Computed values

formula  symmetry  case  method  result  measured
Fe2CoNi  I-4m2  -  PET-OMat-S (machine-learned potential)  lowest optical-branch frequency at the BZ center (negative for an imaginary mode) 182.4 1/cm  -
L12 MnPt3  -  -  r²SCAN+rVV10  total magnetic moment per atom 1.2 μB/atom  saturation moment per atom = 1.03 μB (Cu3Au type, 77 K)
MgCuO2  Pmn21  -  DFT-PBE  mass density 4.147 g cm⁻³; avg. NN distance r_NN 1.965 Å; unit-cell edge length a 3.308 Å; cell length b 5.530 Å; unit cell dimension c 5.247 Å; ⟨d⟩ from the Cu site to its 4 NNs 1.980 Å  -
Ca2TiTaO6  I4/m  -  MACE-MPA-0 (machine-learned potential)  formation enthalpy -3.2 eV per atom  -
SiGe  Pmma  (010) biaxial strain, ε = -2%  AM05  lowest optical-branch frequency at the BZ center (negative for an imaginary mode) 89.90 1/cm  -
Pb2HfNbS6  Pmm2  -  PET-OMat-S (machine-learned potential)  cell volume per atom 26 Å³/atom  -
SnSe  -  sheet  DFT-PBE  unit-cell edge length a 4.291 Å; cell length b 4.407 Å; avg. NN distance r_NN 2.724 Å; height difference Δz between the highest and lowest atoms 2.763 Å  -
CrMnP2S6  C2  (001) biaxial strain, ε = +1.5%  rev-vdW-DF2  largest on-site spin moment 3.965 μ_B; energy relative to the unstrained structure 3.748 meV atom⁻¹; mean in-plane stress σ_∥ (positive = tensile) 2.203 GPa  -
wurtzite ZnS  -  (0001) biaxial strain, ε = -1.6%  HSE06@PBE  computed energy band gap 3.5 eV  unstrained ZnS (2H, P63mc): band gap = 3.91 eV (2 K, gap at Gamma)
Ag3In3Bi2  Pm  (001) biaxial strain, ε = +2%  DFT-PBEsol  computed energy band gap 0.0 eV  -
BaMnCoAs2  I-4m2  -  DFT (LDA)  total magnetic moment per atom 0.0 μB/atom  -
Mg2ZnCl6  C2/m  -  PBE+D3(BJ)  cell volume per atom 22 Å³/atom  -
wurtzite BP  P63mc  -  GW (G0W0@PBE)  computed minimum direct energy gap 3.608 eV  BP (F-43m): smallest direct gap = 4.25 eV (film, photo- and electroreflectance)
Ag3AsSe4  I-42m  -  vdW-DF-C09  cell volume per atom 27 Å³/atom  -
W3CrFe8  P3m1  -  DFT-r2SCAN  total magnetic moment per atom 1.7 μB/atom  -
NiAg  R-3m  -  rev-vdW-DF2  computed energy band gap 0.0 eV  -